{"formula": "orthorhombic La3Co2Sn7 intermetallic", "sg": "No. 65", "xc": "r2SCAN", "volume [Å³/atom]": 24.7, "experiment": "volume 24.28 Å³/atom (diffraction)"}
{"formula": "perovskite potassium nickel trifluoride", "sg": "No. 221", "xc": "r2SCAN+U fit to orders, Monte Carlo", "T_N (fit to magnetic configurations) [K]": 192, "experiment": "Néel temperature 246 K (perovskite, single crystal)"}
{"formula": "tetragonal iron antimonate (FeSbO4)", "sg": "No. 109", "xc": "r2SCAN", "r2SCAN saturation magnetization μ_0M_s [T]": 0.00}
{"formula": "MgAu2O4", "sg": "I41/amd", "xc": "r2SCAN", "mass density [g/cm^3]": 7.91, "energy relative to competing phases [meV per atom]": 64, "cohesive energy of the solid [eV atom⁻¹]": 3.75}